Computed values

tetragonal strontium nickel tin silicide (SrNiSn2Si) (space group I4mm) was studied in HSE12s, where its volume equals 21.7 Å³ per atom. rhombohedral magnesium copper silicide (Mg2Cu3Si) (space group R-3m) was studied in r2SCAN-L, where its formation energy equals -0.18 eV per atom. rhombohedral CsBiSTe (space group R3m) was studied in PBEsol0+SOC, where its bulk modulus equals 34 GPa. InAl4N5 (space group R3m) was studied in PET-OMat-S (machine-learned potential), where its shear modulus (Hill average) equals 105.8 GPa, its Young's modulus (Hill average) equals 263.5 GPa, its elastic constant C11 equals 330.7 GPa, its elastic constant C12 equals 99.39 GPa, its elastic constant C13 equals 73.56 GPa and its elastic constant C33 equals 399.6 GPa. Within LDA, tetragonal intermetallic Ta2V2WRu (space group P4mm) (remark: doubtful: it includes the strain energy of another functional's geometry) is found to have an energy of mixing from Ta4WRu and V4WRu in the P4/mmm structure of 29.59 meV/atom. orthorhombic Cd3SeTe2 (space group Immm) was studied in PBEsol, where its volume equals 25.4 Å³ per atom. MgTe (space group Fm-3m) (at 0.5 GPa) was studied in QSGW, where its calculated smallest direct gap equals 3.716 eV. Experiment gives MgTe (F-43m) at ambient pressure a band gap of 3.5 eV (quoted in the Experimental column of Table 1). La2CuOsSi6 (space group Amm2) was studied in LDA (remark: doubtful: it includes the strain energy of another functional's geometry), where its energy of mixing from LaCuSi3 and LaOsSi3 in the I4mm structure equals -21.25 meV/atom. trigonal SiGe (space group P-3m1) (+0.75% (0001) biaxial strain) was studied in r2SCAN, where its volume equals 21.6 Å³ per atom. Within r2SCAN, Ba2Nb2O7 (space group C2/m) (-1.5% uniaxial strain along [010]) is found to have a volume of 20.3 Å³ per atom. Within PBEsol, monoclinic Ag2B2TeS2Se (space group C2) is found to have a mean electronic relative permittivity of 10.21 and a long-wavelength refractive index (mean over directions) of 3.195. W4Ru (space group I4/m) was studied in PBEsol, where its density of states within about 0.2 eV of the Fermi level equals 0.847 states/eV per atom, its shear modulus (Hill average) equals 133.2 GPa, its Young's modulus (Hill average) equals 350.7 GPa, its elastic constant C11 equals 489.5 GPa, its elastic constant C12 equals 210.9 GPa and its elastic constant C13 equals 251.4 GPa.